Ge5O(AsO4)6 (space group R-3) was studied in r2SCAN+rVV10, where its crystal density equals 4.03 g cm⁻³, its formation energy ΔEcp relative to the most competing phases equals 28 meV/atom and its cohesive energy per atom equals 4.56 eV/atom.

Within HSE06, BaSi2O5 (space group P21/c) is found to have a calculated minimum direct band gap of 6.59 eV.

Within r2SCAN, the (110) surface of InVO4 (space group Cmcm) is found to have a r2SCAN E_ads(H2, molecular) of -0.28 eV.

Within r2SCAN, without spin-orbit coupling, over all directions, Li2CdGeS4 (space group I-4) is found to have an effective mass of electrons of 0.81 m_e.

Within HSE06+D3, Sn2TeBr2 (space group R-3m) is found to have a magnetic moment of 0.00 μB per atom.

The (101) surface of MnP-type PdGe (space group Pnma) was studied in r2SCAN, where its WF equals 4.83 eV.

NaCa3SiS3 (space group I-43m) was studied in r2SCAN, where its modulus of rigidity equals 28 GPa and its tensile modulus equals 69 GPa.

Within r2SCAN, a neutral vacancy on the oxygen sublattice in K3YIr6O19 (space group R3) (O-rich) is found to have a defect formation energy of -0.07 eV.

Within HSE06+D3, CaSnAs2 (space group I-42d) is found to have a magnetic moment of 0.00 μB per atom.

Within HSE06, OsSi2 (space group Cmce) is found to have a calculated minimum direct band gap of 1.56 eV and a calculated band gap in the presence of spin-orbit coupling of 1.40 eV. In experiments on it, the band gap is 1.4 eV (thermal activation of high-temperature resistivity).

Within r2SCAN, Li3In17N18 (space group Pm) is found to have a formation energy per atom of -0.14 eV/atom.

Within band alignment in G0W0 (on r2SCAN's bands), the (001) surface of ZnP2 (space group P41212) is found to have a G0W0 ionization potential of 5.75 eV and a one-shot GW electron affinity at the most stable facet of 3.52 eV.

The (001) surface of ScSb3Se6 (space group P21/c) (slab: large) was studied in the study of adsorption in HSE06 (starting from r2SCAN+rVV10's structures), where its CO adsorption energy (HSE06) equals -0.46 eV.

Within r2SCAN, the (021) surface of Ba3NiZn2 (space group Cmcm) (treated as non-magnetic) is found to have a surface energy γ of 0.39 J/m^2.

PbPtBr6 (space group C2/c) was studied in DD-r2SCANH with spin-orbit coupling, where its difference between the lowest direct and fundamental band gaps (E_dir − Eg) in DD-r2SCANH equals 0.03 eV.

Within r2SCAN, CsSr3Mg7Al9N16 (space group P1) is found to have a formation energy per atom of -1.24 eV/atom.